crystal	space group	theory	result	lab value
SnNi$_{3}$Te$_{4}$	C2/m	r²SCAN+rVV10	calculated density 7.92 g/cm^3; decomposition energy ΔE$_{d}$ (compound minus competing phases) 33 meV atom⁻¹; crystal binding energy relative to isolated atoms 3.76 eV atom⁻¹; electronic density of states at the Fermi level N(E$_{F}$) 0.54 per eV per atom	-
NiPr$_{2}$O$_{4}$	P4$_{2}$/ncm	UppASD on a fit to orders in HSE06	Néel temperature used in the spin-dynamics simulation 356 K; frequency at the top of the magnon spectrum at 300 K 23.6 THz; linewidth of the highest-frequency magnons at 300 K 3.9 THz	-
Co$_{3}$La$_{2}$	Cmce	r2SCAN	highest magnetic moment on any atom 1.64 Bohr magnetons; magnetisation μ$_{0M}$ 0.00 T; absolute spin polarisation at the Fermi level 0.00 %; energy change from FM to the most stable non-FM ordering -34 meV per magnetic atom	ordered moment 0.35 μB (powder, for Co, neutron diffraction)
V$_{3}$O$_{5}$F	Pmn2$_{1}$	r²SCAN+U	magnetic moment per atom 0.44 Bohr magnetons per atom	-
MoFe$_{2}$O$_{6}$	Aea2	r²SCAN+U	K$_{0}$ 107 GPa	-
VZr$_{2}$SrN$_{5}$	P2$_{1}$	r2SCAN	atomic volume 12.9 Å³/atom	-
(10-10) TaScN$_{2}$ surface	P6$_{3}$/mmc	r2SCAN	E$_{vac}$ − E$_{F}$ 3.36 eV	-
(11-20) VTi$_{2}$ surface	P-3m1	r²SCAN+D4	E$_{vac}$ − E$_{F}$ 4.31 eV	-